Calculated properties

1. AsTe2 in C2: r²SCAN+rVV10 volume 32 Å3/atom
2. Sc3Ta2S10 in P-1, #2, without spin polarization: r²SCAN+D4 volume 22 Å3/atom
3. Mg2In12Sn10PTe23 in Imm2, #44: r²SCAN+rVV10 volume 30 Å3/atom
4. Mn2B in Cmcm: r2SCAN volume 10 Å3/atom [expt.: Mn2B (I4/mcm): volume = 9.29 Å³/atom (diffraction)]
5. CoNiSn3 in Pnnm, #58: r2SCAN volume 18 Å3/atom
6. Cu3SeCl2 in Imm2, #44: r2SCAN volume 20 Å3/atom
7. Y2HfGeN2 in P6_3/mmc, #194: r2SCAN volume 16 Å3/atom
8. Sc2AlN in C2/c, #15: r2SCAN volume 16 Å3/atom
9. ordered W0.5Mo0.5S2 in P-6m2, #187: r²SCAN+rVV10 volume 18 Å3/atom
10. Zr8P3S9 in R-3m, #166: r²SCAN+rVV10 volume 21 Å3/atom
11. Np4Te5 in I4/m, #87: r2SCAN volume 35 Å3/atom
12. MnFe6Co4Al in Pmma: r2SCAN volume 12 Å3/atom
13. PbZn2GeO6 in R3, #146: r2SCAN volume 11 Å3/atom
14. Li2Tl3AgIn6Se12 in I-4, #82: r²SCAN+rVV10 volume 28 Å3/atom
15. KLiAu in P4/nmm, #129: r2SCAN volume 27 Å3/atom
16. Mg2Ga2O3 in R-3m, #166: r2SCAN volume 13 Å3/atom